Compound & Space group & System & Method & Remark & Result & experiment \\
\hline
NbRu2Al & Fm-3m & Zn substituting for Al, 1 in 8 & optB88-vdW & doubtful: it includes the strain energy of another functional's geometry & substitution energy E_sub 1.38 eV & - \\
defect chalcopyrite CdAl2Te4 & - & - & DFT-PBE & - & Γ-point frequency of the computational cell's topmost phonon branch 313.6 1/cm & - \\
RuIrO4 & P-421m & (100) surface, 4.5 Å film & DFT-PBEsol & - & γ_surf 1.95 J m⁻² & - \\
GaAl5As6 & Pmm2 & neutral Al vacancy (site 2 of 3), 24-atom cell, from the pure elements & DFT-PBE & - & defect formation enthalpy ΔHf 3.75 eV & - \\
Li2TaPO6 & R3 & - & HSE06@PBE & - & calculated maximum gap around the Fermi energy 5.554 eV; calculated occupied-unoccupied gap 5.554 eV & - \\
FeB-type LaSi & Pnma, orthorhombic & neutral point defect V_La, 32-atom simulation cell & DFT-PBEsol & - & mean radial displacement of the defect's first coordination shell (positive outward) 0.037 Å; maximum host-atom displacement 0.091 Å & - \\
Na2SiO3 & Cmc21 & - & DFT-PBE & - & volume per atom 13.3 Å3/atom & volume 12.58 Å³/atom (diffraction) \\
rock-salt PbSe (110) surface & Fm-3m, cubic & 6.5 Å thick layer & DFT-PBEsol & - & average nearest-neighbor distance 2.970 Å; distance between the top and bottom atomic planes of the slab 4.125 Å; closest atom–atom distance 2.956 Å & - \\